DFT results

Within r²SCAN, Ta6PdPo (space group Cmcm) is found to have a formation energy of -0.07 eV per atom.
Ca$_{7}$Cu$_{16}$PdO$_{32}$ (space group P2) was studied in r²SCAN+U, where its formation energy equals -1.35 eV per atom.
PbZn$_{2}$O$_{4}$ (space group Cmmm) was studied in r²SCAN+U, where its formation energy equals -1.21 eV per atom.
omeiite (OsAs$_{2}$) (space group Pnnm) was studied in r²SCAN+rVV10, where its formation energy equals -0.29 eV per atom.
karrooite (magnesium dititanate) (space group Cmcm) was studied in r²SCANh, where its formation energy equals -3.31 eV per atom. Experiment gives it a formation enthalpy of -2509 kJ/mol (298 K, NIST-JANAF thermochemical tables).
SnPO4 (space group P21/c) was studied in r²SCAN, where its formation energy equals -2.13 eV per atom.
Within HSE06, Ge$_{5}$S$_{6}$ (space group F$\bar{4}$3m) is found to have a formation energy of -0.30 eV per atom.
Within r²SCAN+U, lanthanum cobaltate (space group P$\bar{1}$) is found to have a formation energy of -2.55 eV per atom. Experimentally, LaCoO3 (R-3c) has a formation enthalpy of -1232 kJ/mol (powder, 298.15 K, acid solution calorimetry).
Within r²SCAN+rVV10, Ni2GeAs (space group R-3m) is found to have a formation energy of -0.09 eV per atom.
Within r²SCAN+rVV10, Ge17Se2 (space group P-4m2) is found to have a formation energy of -0.02 eV per atom.
Within r²SCAN, Ti$_{4}$N$_{5}$ (space group P$\bar{1}$) is found to have a formation energy of -1.74 eV per atom.
Within r²SCAN, Ti$_{2}$InN MAX phase is found to have a formation energy of -1.21 eV per atom.